At the r2SCAN+D3(BJ) level, C14H12O8S4 in P-1 (at 4.5 GPa) shows a lattice constant a of 6.637 Å, a lattice constant b of 6.626 Å, a lattice constant c of 8.255 Å, a density of 2.134 g/cm³, a mean distance to the nearest neighbour of 1.247 Å and a shortest distance from S to its first shell of neighbours of 1.731 Å. In the lab, C14H12O8S4 (P-1) shows a = 6.867, b = 7.878, c = 8.434 Å (single crystal, 100 K, single-crystal X-ray diffraction, on the paper's own axes). According to HSE06, Fe7Pd9 in I4/mmm (+1% biaxial strain in the (110) plane, other dimensions held) (remark: not the ground state) has a computed band gap of 0.00 eV. According to r2SCAN, AgAuLiTaTe$_4$ in P222 has a mean electron effective mass of 0.90 m_e. At the PBEsol+SOC level, F$_5$K$_2$Mn in P4/mmm (remark: not the ground state) shows a net magnetic moment of 0.50 μB/atom.